Calculated properties

| Formula | Symmetry | System | lab value | Theory | Remark | Result |
|---|---|---|---|---|---|---|
| hexagonal ZrMoS<sub>4</sub> | P-6m2, no. 187 | - | - | revTPSS | doubtful | D(E) averaged from about 0.2 eV below to about 0.2 eV above E<sub>F</sub> 0.182 states/eV per atom |
| La2Mn2N3Cl3 | P-6m2 | - | - | PET-OMat-S (machine-learned potential) | - | ΔH<sub>f</sub> -0.96 eV/atom |
| orthorhombic ordered Mg<sub>0.4</sub>Zn<sub>0.6</sub>O | Imm2, no. 44 | +1% equibiaxial strain in (010), other strain components zero | Mg0.4Zn0.6O (alloy, wurtzite, P63mc): optical gap = 4.35 eV (film, 298 K, approximate, excitonic absorption edge, barrier layers, optical transmittance) | DFT-PBE | - | calculated energy band gap 1.55 eV |
| trigonal PtCoSi | P3m1, no. 156 | - | - | vdW-DF2 | - | magnetic moment 0.16 μ_B/atom |
| Cs3BrI2 | P4/mmm | +1.5% biaxial strain in the (001) plane, other dimensions held | - | MACE-MPA-0 (machine-learned potential) | - | total energy per atom referenced to zero strain 1.668 meV/atom; mean in-plane normal stress in the tension-positive convention 0.361 GPa |
| orthorhombic V<sub>2</sub>O<sub>5</sub> | Cmmm, no. 65 | - | V2O5 (Pmmn): density = 3.357 g/cm³ | DFT-PBEsol | - | volumetric mass density 3.817 g/cm³; mean NN distance 1.805 Å; cell parameter a 3.615 Å; cell parameter along the b axis 12.13 Å; c lattice constant 3.610 Å; average nearest-neighbor distance at the 6-coordinate V site 1.866 Å |
| FeSe | P4/nmm | +1.5% uniaxial strain along [110] | unstrained FeSe (P4/nmm): volume = 19.68 Å³/atom (293 K, diffraction) | optB88-vdW | doubtful | atomic volume 18.2 A^3/atom |
| delafossite AgAlO2 | R-3m | - | optical gap = 3.6 eV (powder, diffuse reflectance) | GW (G0W0@PBEsol) | - | calculated energy band gap 1.80 eV |